Calculated properties

According to LDA, cubic AlN (F-43m) has a one-third of the trace of the high-frequency dielectric tensor of 4.584, a mean long-wavelength refractive index of 2.141 and a double refraction (n_e − n_o) of 0.000. In experiments on it, the electronic permittivity is 4.2 (zinc blende). In experiments on AlN (P63mc), the refractive index is 2.19 (at 589 nm).
According to PBEsol, BaVBiO6 (P312) (remark: doubtful) has a one-third of the trace of the high-frequency dielectric tensor of 5.952 and a mean long-wavelength refractive index of 2.440.
At the PBEsol level, PdTeO4 (C2/c) (remark: doubtful) shows a one-third of the trace of the high-frequency dielectric tensor of 6.381, an orientation-averaged phonon thermal conductivity at room temperature of 9.309 W m⁻¹ K⁻¹, an isotopically pure lattice thermal conductivity κ_pure at room temperature, averaged over x, y and z of 9.436 W m⁻¹ K⁻¹ and a mean long-wavelength refractive index of 2.526.
At the r2SCAN+D3(BJ) level, ordered LiCl0.5I0.5 (I-42d) shows a one-third of the trace of the high-frequency dielectric tensor of 2.810, a mean long-wavelength refractive index of 1.676 and a double refraction (n_e − n_o) of 0.007.
At the r2SCAN+D3(BJ)-ATM level, Cd2BeZnS2Se2 (Pm) shows a one-third of the trace of the high-frequency dielectric tensor of 5.731 and a mean long-wavelength refractive index of 2.394.
At the LDA level, SrPdO3 (P6_3mc) shows a one-third of the trace of the high-frequency dielectric tensor of 5.697 and a mean long-wavelength refractive index of 2.387.
According to PBEsol, BAl3P2As2 (Pmm2) (remark: doubtful) has a one-third of the trace of the high-frequency dielectric tensor of 9.944, an orientation-averaged phonon thermal conductivity at room temperature of 25.12 W m⁻¹ K⁻¹, an isotopically pure lattice thermal conductivity κ_pure at room temperature, averaged over x, y and z of 25.23 W m⁻¹ K⁻¹ and a mean long-wavelength refractive index of 3.154.
According to PBEsol, CaHgF4 (P4/mmm) (1 + 1 superlattice) has a one-third of the trace of the high-frequency dielectric tensor of 2.925, an orientation-averaged phonon thermal conductivity at room temperature of 2.562 W m⁻¹ K⁻¹, a κ_L (⊥ c, 300 K) of 2.699 W m⁻¹ K⁻¹, a κ_L along the c axis at room temperature of 2.289 W m⁻¹ K⁻¹, an isotopically pure lattice thermal conductivity κ_pure at room temperature, averaged over x, y and z of 2.565 W m⁻¹ K⁻¹ and a mean long-wavelength refractive index of 1.710.
According to PBEsol, NbRhGe (F-43m) (+1% uniaxial strain along [110]) (remark: doubtful) has a one-third of the trace of the high-frequency dielectric tensor of 22.80 and a mean long-wavelength refractive index of 4.775.
According to PBEsol, SiGe3N4O2 (P1) has a one-third of the trace of the high-frequency dielectric tensor of 4.117 and a mean long-wavelength refractive index of 2.029.
According to r2SCAN+D3(BJ), GaP (P42/mnm) has a one-third of the trace of the high-frequency dielectric tensor of 8.824 and a mean long-wavelength refractive index of 2.970. Experimentally, GaP (F-43m) has an electronic permittivity of 9.11 and a refractive index of 3.31.
According to r2SCAN, In2AlP2As (Cm) has a one-third of the trace of the high-frequency dielectric tensor of 9.295 and a mean long-wavelength refractive index of 3.049.
According to PBEsol, HfTi3Ge2C6 (P3m1) (remark: doubtful) has a one-third of the trace of the high-frequency dielectric tensor of 16.62, an orientation-averaged phonon thermal conductivity at room temperature of 40.04 W m⁻¹ K⁻¹, a κ_L (⊥ c, 300 K) of 56.47 W m⁻¹ K⁻¹, a κ_L along the c axis at room temperature of 7.168 W m⁻¹ K⁻¹, an isotopically pure lattice thermal conductivity κ_pure at room temperature, averaged over x, y and z of 48.05 W m⁻¹ K⁻¹ and a mean long-wavelength refractive index of 4.077.
At the PBEsol level, Sr2AlGa3S4Se4 (Pm) shows a one-third of the trace of the high-frequency dielectric tensor of 5.894 and a mean long-wavelength refractive index of 2.428.
At the r2SCAN level, MgGa2Se3Te (P1) shows a one-third of the trace of the high-frequency dielectric tensor of 6.297 and a mean long-wavelength refractive index of 2.509.
At the r2SCAN+D3(BJ) level, RbLi2BiBr3Cl3 (P1) (biaxial ε_∥ = -1%, (100) plane) shows a one-third of the trace of the high-frequency dielectric tensor of 2.953 and a mean long-wavelength refractive index of 1.718.
At the r2SCAN level, Hf5GeN8 (R-3m) (remark: doubtful) shows a one-third of the trace of the high-frequency dielectric tensor of 8.173 and a mean long-wavelength refractive index of 2.859.
At the r2SCAN+D4 level, Na4AuBr2Cl (P2/m) shows a one-third of the trace of the high-frequency dielectric tensor of 3.308 and a mean long-wavelength refractive index of 1.819.
According to r2SCAN, RhAsTe (P213) (on the lattice of RhAsSe) (remark: doubtful) has a one-third of the trace of the high-frequency dielectric tensor of 19.48 and a mean long-wavelength refractive index of 4.414.
At the PBEsol level, RbAgZnS2 (C2/c) (remark: doubtful) shows a one-third of the trace of the high-frequency dielectric tensor of 6.091 and a mean long-wavelength refractive index of 2.468.
According to PBEsol, MgCd2HgTe4 (I-42m) (remark: doubtful) has a one-third of the trace of the high-frequency dielectric tensor of 8.991, an orientation-averaged phonon thermal conductivity at room temperature of 1.902 W m⁻¹ K⁻¹, a κ_L (⊥ c, 300 K) of 1.962 W m⁻¹ K⁻¹, a κ_L along the c axis at room temperature of 1.782 W m⁻¹ K⁻¹, an isotopically pure lattice thermal conductivity κ_pure at room temperature, averaged over x, y and z of 1.912 W m⁻¹ K⁻¹ and a mean long-wavelength refractive index of 2.998.
According to LDA, GaBAl4N6 (Cm) has a one-third of the trace of the high-frequency dielectric tensor of 4.901 and a mean long-wavelength refractive index of 2.214.
According to PBEsol, NaLiCa2SbP (Pm) (remark: doubtful) has a one-third of the trace of the high-frequency dielectric tensor of 6.758 and a mean long-wavelength refractive index of 2.600.
According to r2SCAN, Ba2SeS2 (C2/m) has a one-third of the trace of the high-frequency dielectric tensor of 5.570 and a mean long-wavelength refractive index of 2.360.